DFT results

At the r2SCAN0 level, AlGa2Te3 (C2/m) (under uniaxial strain of -1.2% in the [010] direction) shows a theoretical band gap Eg of 2.8 eV.
At the WC level, YNbO4 (P2/c) (remark: doubtful: it includes the strain energy of another functional's geometry) shows a formation enthalpy of -3.4 eV atom⁻¹.
At the DFT (PBEsol) level, Sr2Zn2GeSn (P-6m2) shows a lattice parameter a of 4.453 Å, a c lattice constant of 8.922 Å, a density ρ of 5.390 g/cm^3 and a mean nearest-neighbor separation of 2.832 Å.
At the r2SCAN meta-GGA level, BiHf2NaO6 (R3) (under uniaxial strain of +3% in the [11-20] direction) shows a theoretical minimum vertical band gap of 3.760 eV.
At the DFT (PBEsol) level, Cr2NbW (Fm-3m) (keeping the VWCr2 lattice) (remark: without LO-TO splitting) shows a highest Γ-point phonon frequency of 325 cm-1.
According to HSE06 hybrid DFT, As3Ga3In2Sb2 (R3m) (remark: doubtful: it includes the strain energy of another functional's geometry) has a formation enthalpy of -0.3 eV atom⁻¹.
At the rVV10 level, HfPtReSe6 (P3m1) (keeping the HfZrPtSe6 lattice) shows a net magnetization of 0.1 μ_B/atom.
According to LAK, cubic FeLaO3 has a net magnetization of 0.9 μ_B/atom. In the lab, FeLaO3 (orthorhombic perovskite, Pnma) shows a saturation moment per atom of 0.0088 μB (single crystal, in a saturating field, weak ferromagnetic moment of canted antiferromagnet, bulk).
According to HSE06 hybrid DFT, CsNa2RbS2 (P4mm) has a theoretical band gap Eg of 3.3 eV.
According to r2SCAN meta-GGA, PbPdTi6 (Pm-3) (remark: without LO-TO splitting) has a highest Γ-point phonon frequency of 329 cm-1.
At the HSE06 hybrid DFT level, NbV2SiC4 (P3m1) shows a lowest optical-branch frequency at the BZ center (negative for an imaginary mode) of 92.11 cm-1.
At the r2SCAN meta-GGA level, RbH2I (Pmmn) (remark: doubtful: two programs disagree under PBEsol) shows a lowest optical-branch frequency at the BZ center (negative for an imaginary mode) of -143.3 cm-1.
According to HSE06 hybrid DFT, AuCa8Pd3 (P422) has a D(E) averaged from about 0.4 eV below to about 0.4 eV above EF of 0.507 states/eV per atom.
According to r2SCAN+SOC, AcBrS (P4/nmm) (+2.4% uniaxial deformation along [001], cell otherwise fixed) has a theoretical minimum vertical band gap of 3.854 eV.
At the r2SCAN meta-GGA level, AuIn (P63/mmc) shows an atomic volume of 22 A^3/atom.
At the DFT-LDA level, Mg3P2 (P-3m1) shows an atomic volume of 19 A^3/atom. Experimentally, Mg3P2 (Pn-3m) has a volume of 20.75 Å³/atom (diffraction).
According to MACE-MPA-0 (machine-learned potential), FeInMn2 (F-43m) (remark: not the ground state) has an atomic volume of 14 A^3/atom.
According to HSE12s, Al3CuNi2 (P-3m1) has an atomic volume of 12 A^3/atom.
At the HSE12 level, Au2Cd2MgY (P-3m1) shows a D(E) averaged from about 0.2 eV below to about 0.2 eV above EF of 0.372 states/eV per atom.
At the DFT (PBEsol) level, LiAlGe (F-43m) shows an atomic volume of 18 A^3/atom. Experimentally, it has a volume of 17.81 Å³/atom (293 K, diffraction).
According to DFT (PBEsol), Cs2Li2SSe (P4mm) has an elastic Debye temperature θD of 205.8 K.
At the SOGGA level, CaLaAuIn (F-43m) shows a D(E) averaged from about 0.2 eV below to about 0.2 eV above EF of 0.609 states/eV per atom, an average Fermi velocity of 5.039 10⁵ m/s, a GH of 20.31 GPa, a Young's modulus E in the Hill approximation of 54.56 GPa, a C11 of 72.43 GPa and a C12 of 50.78 GPa.
According to DFT (PBEsol), BaMgSn2Te4 (P2/m) (remark: without LO-TO splitting) has a highest Γ-point phonon frequency of 153 cm-1.
At the HSE06 hybrid DFT level, BaNi2P2 (I4/mmm) (under biaxial strain of +2.4% in the (001) plane) (remark: without LO-TO splitting) shows a highest Γ-point phonon frequency of 324 cm-1.
At the r2SCAN meta-GGA level, KLiZnTe2 (P3m1) (remark: doubtful) shows a low-frequency dielectric constant of 10.
At the GAM level, Ti2NbIr (Ama2) shows an atomic volume of 16 A^3/atom.
According to r2SCAN+SOC, BaMg2Pb3S6 (C2/m) has a theoretical band gap Eg of 1.2 eV.
At the DFT-LDA level, HfN2V3 (Amm2) shows a D(E) averaged from about 0.2 eV below to about 0.2 eV above EF of 0.879 states/eV per atom.
According to r2SCAN+D3(BJ), ClF6K (R-3) has a formation enthalpy of -1.3 eV atom⁻¹.
At the r2SCAN+SOC level, C2SiZr3 (P63/mmc) shows a theoretical band gap Eg of 0.0 eV.
At the r2SCAN meta-GGA level, Al6Co3NiTi2 (I4mm) (at p = 1.5 GPa) shows a D(E) averaged from about 0.4 eV below to about 0.4 eV above EF of 0.571 states/eV per atom.
At the vdW-DF3-opt1 level, HfIr (P4/mmm) (keeping the NbIr lattice) shows a D(E) averaged from about 0.2 eV below to about 0.2 eV above EF of 0.797 states/eV per atom and an average Fermi velocity of 6.460 10⁵ m/s.